Calculated properties

Calculations on w-BN in P6₃mc, no. 186 (-2.4% biaxial strain in the (0001) plane) with non-SCC DFTB (tight binding) yield an average volume per atom of 6.1 Å³ per atom. When unstrained BN (F-43m) is measured, the volume is 5.91 Å³/atom (diffraction). With DFT (PBEsol), we obtain for monoclinic CdAuPdPt in P2/m, no. 10 an average volume per atom of 16.2 Å³ per atom. Calculations on orthorhombic RuDySi in Pnma, no. 62 with PET-OMat-S (machine-learned potential) yield an average volume per atom of 17.9 Å³ per atom. With MACE-MPA-0 (machine-learned potential), we obtain for rhombohedral NiMn₅O₈ in R3̄m, no. 166 (remark: not the ground state) an average volume per atom of 11.5 Å³ per atom. With DFT (PBE), we obtain for diamond-cubic Ge in Fd3̄m, no. 227 (at 1.5 GPa) an average volume per atom of 23.6 Å³ per atom. As measured, Ge (Fd-3m) at ambient pressure has a volume of 22.63 Å³/atom (298 K, diffraction). Calculations on HfTi2MoN4 in P3m1 (at 1.5 GPa) with DFT (PBEsol) yield an average volume per atom of 9.9 Å³ per atom. Calculations on monoclinic AlSc₃Y₂N₆ in Cm, no. 8 with AM05 yield an average volume per atom of 12.0 Å³ per atom. With DFT (PBE), we obtain for tetragonal CoRu₂Mo in P4/mmm, no. 123 an average volume per atom of 13.4 Å³ per atom. Calculations on trigonal Ge₃Si₃N₈ in P3, no. 143 (+1% biaxial strain in the (11-20) plane) with DFT (PBEsol) yield an average volume per atom of 11.7 Å³ per atom. With DFT (PBE), we obtain for LuIn3 in Pm-3m an average volume per atom of 24.5 Å³ per atom. Experimentally, it has a volume of 23.59 Å³/atom (diffraction). With DFT (PBEsol), we obtain for InCu7O4 in C2/m (+0.75% biaxial strain in the (001) plane) an average volume per atom of 13.9 Å³ per atom. Calculations on orthorhombic GeSiO₄ in Cmmm, no. 65 with DFT (PBE) yield an average volume per atom of 8.9 Å³ per atom.